Task: estimate the WC result for PdSeS (100) (Pca21) (5.8 Å thick).
Answer: computed energy gap 0.72 eV
Experimentally, bulk PdSeS (alloy, Pbca) has a band gap of 0.65 eV.

Task: estimate the DFT-LDA result for antimony replacing selenium in 1T-TiSe2 (P-3m1) (1-in-18 replacement).
Answer: near-Fermi-level density of states (DOS, window half-width ≈ 0.4 eV) 0.415 states/eV per atom

Q: What does HSE06@PBE give for B1 AgCl (110) (9.6 Å thick)?
A: The computed energy gap is 2.39 eV.
When bulk AgCl (Fm-3m) is measured, the band gap is 3.2 eV (298 K).

Task: estimate the PBE+D3(BJ) result for Ga3Sb2P (010) (Imm2) (12.5 Å thick).
Answer: E_vac − E_VBM 4.46 eV

Task: estimate the DFT (PBEsol) result for the (001) face of strontianite (SrCO3) (Pnma) (4.2 Å thick) (remark: doubtful).
Answer: computed energy gap 3.86 eV

Task: estimate the DFT-LDA result for InAl2Sb3 (11-20) (P3m1) (4.4 Å thick).
Answer: computed energy gap 1.28 eV

Task: estimate the optB88-vdW result for a neutral Pb-on-Sb antisite in Pb5Sb (R32) (24-atom cell, Pb-rich) (remark: doubtful: it includes the strain energy of another functional's geometry).
Answer: defect formation energy 0.29 eV

Q: What does DFT (r2SCAN) give for carbon replacing silicon in MnP-type PdSi (Pnma) (1-in-16 replacement) (remark: doubtful: it includes the strain energy of another functional's geometry)?
A: The ΔE_sub is 3.39 eV.